First-principles data

PBE run on WC-type NbN [P-6m2], +2% uniaxial strain along [11-20] finished: atomic volume = 11.1 Å^3/atom; vs experimental value: unstrained NbN (P-6m2): volume = 10.44 Å³/atom (diffraction)
MACE-MPA-0 (machine-learned potential) run on CdPbO3 [R-3c] finished: atomic volume = 15.0 Å^3/atom
rev-vdW-DF2 run on cubic In2LiRh [Fm-3m, #225] finished: atomic volume = 17.4 Å^3/atom
PBEsol run on rhombohedral Mo3W5 [R32, #155] finished: atomic volume = 15.8 Å^3/atom
LDA run on Zn2SSe [P-4m2], +1.5% biaxial strain in the (001) plane finished: atomic volume = 20.4 Å^3/atom
r2SCAN run on AuCu3-type In3Y [Pm-3m, #221], +1.5% equibiaxial strain in (001) finished: atomic volume = 25.1 Å^3/atom; vs experimental value: unstrained In3Y (Pm-3m): volume = 24.33 Å³/atom (diffraction)
PBE+D3(BJ) run on tetragonal HgMgS2 [P-4m2, #115] finished: atomic volume = 24.4 Å^3/atom
LDA run on cubic CsI [Fm-3m, #225] finished: atomic volume = 52.1 Å^3/atom; vs experimental value: CsI (Pm-3m): volume = 47.62 Å³/atom (diffraction)